Computed values

Q: What does GGA-PBEsol give for rocksalt YAs (#225)?
A: The Poisson's ratio (Hill average) is 0.232, the longitudinal speed of sound in a polycrystal is 5.207 km/s, the transverse speed of sound in a polycrystal is 3.078 km/s and the elastic Debye temperature is 353.1 K.

Task: estimate the GGA-PBE result for antifluorite Li2S (#225) (external pressure of 20 GPa).
Answer: Poisson's ratio (Hill average) 0.320, longitudinal speed of sound in a polycrystal 8.839 km/s, transverse speed of sound in a polycrystal 4.548 km/s and elastic Debye temperature 667.7 K

Task: estimate the GGA-PBEsol result for B20 AlPd.
Answer: Poisson's ratio (Hill average) 0.312, longitudinal speed of sound in a polycrystal 5.815 km/s, transverse speed of sound in a polycrystal 3.038 km/s and elastic Debye temperature 417.2 K

Q: What does GGA-PBEsol give for NaCl?
A: The Poisson's ratio (Hill average) is 0.254, the longitudinal speed of sound in a polycrystal is 4.575 km/s, the transverse speed of sound in a polycrystal is 2.626 km/s and the elastic Debye temperature is 310.0 K.
As measured, it has a Poisson's ratio of 0.255 (NaCl structure, polycrystal, 298 K, Voigt-Reuss-Hill average of single-crystal constants, from single-crystal elastic constants), a longitudinal speed of sound of 4.549 km/s (halite), a transverse speed of sound of 2.61 km/s (300 K, isotropic average from single-crystal constants) and a Debye temperature of 306 K (from elastic constants, from Voigt-Reuss-Hill speeds of measured elastic constants).

Task: estimate the GGA-PBEsol result for zincblende AgI.
Answer: Poisson's ratio (Hill average) 0.412, longitudinal speed of sound in a polycrystal 2.711 km/s, transverse speed of sound in a polycrystal 1.050 km/s and elastic Debye temperature 110.0 K
Measurements on AgI (F-43m) find a longitudinal speed of sound of 2.28 km/s (B3, polycrystal), a transverse speed of sound of 0.86 km/s (B3, polycrystal) and a Debye temperature of 134 K (zincblende). Measurements on AgI (wurtzite, P63mc) find a Poisson's ratio of 0.413 (298 K, Hill average of measured single-crystal constants, ultrasonic pulse).

Task: estimate the GGA-PBE result for B1 RbCl (external pressure of 1 GPa).
Answer: Poisson's ratio (Hill average) 0.306, longitudinal speed of sound in a polycrystal 3.278 km/s, transverse speed of sound in a polycrystal 1.733 km/s and elastic Debye temperature 175.7 K
Experiment gives RbCl (Fm-3m) at ambient pressure a Debye temperature of 165 K. Experiment gives RbCl (rock salt, Fm-3m) at ambient pressure a Poisson's ratio of 0.297 (295 K, Hill average from single-crystal stiffnesses, ultrasonic pulse), a longitudinal speed of sound of 3.07 km/s (298 K, Hill average from single-crystal stiffnesses, ultrasonic pulse) and a transverse speed of sound of 1.65 km/s (300 K, Hill average of single-crystal elastic constants, resonance).

Q: What does GGA-PBEsol give for Pt (Fm-3m)?
A: The Poisson's ratio (Hill average) is 0.394, the longitudinal speed of sound in a polycrystal is 4.187 km/s, the transverse speed of sound in a polycrystal is 1.750 km/s and the elastic Debye temperature is 238.9 K.
Experiment gives Pt (Fm-3m) a Poisson's ratio of 0.38 (293 K), a longitudinal speed of sound of 4075 m/s (fcc), a transverse speed of sound of 1.76 km/s (polycrystal) and a Debye temperature of 225 K (average value).

Task: estimate the GGA-PBEsol result for ZnSiN2 (#156) (biaxially strained by -1% in the (10-10) plane).
Answer: Poisson's ratio (Hill average) 0.295, longitudinal speed of sound in a polycrystal 8.138 km/s, transverse speed of sound in a polycrystal 4.387 km/s and elastic Debye temperature 670.3 K

Q: What does r²SCAN give for Li2ZnGe (F-43m)?
A: The Poisson's ratio (Hill average) is 0.167, the longitudinal speed of sound in a polycrystal is 5.128 km/s, the transverse speed of sound in a polycrystal is 3.241 km/s and the elastic Debye temperature is 437.4 K.

Task: estimate the GGA-PBEsol result for antifluorite Li2Te.
Answer: Poisson's ratio (Hill average) 0.222, longitudinal speed of sound in a polycrystal 3.869 km/s, transverse speed of sound in a polycrystal 2.312 km/s and elastic Debye temperature 270.5 K

Task: estimate the GGA-PBEsol result for FeSi-type RuSi (#198).
Answer: Poisson's ratio (Hill average) 0.294, longitudinal speed of sound in a polycrystal 6.742 km/s, transverse speed of sound in a polycrystal 3.644 km/s and elastic Debye temperature 516.3 K

Task: estimate the PET-OMAD-S (machine-learned potential) result for MgO.
Answer: Poisson's ratio (Hill average) 0.192, longitudinal speed of sound in a polycrystal 9.657 km/s, transverse speed of sound in a polycrystal 5.963 km/s and elastic Debye temperature 928.4 K
Experiment gives MgO (Fm-3m) a Poisson's ratio of 0.185 (isotropic average of measured elastic constants), a longitudinal speed of sound of 9.71 km/s (Voigt-Reuss-Hill average of measured elastic constants), a transverse speed of sound of 6.01 km/s (periclase) and a Debye temperature of 941 K (periclase, single crystal, 298 K, from elastic constants).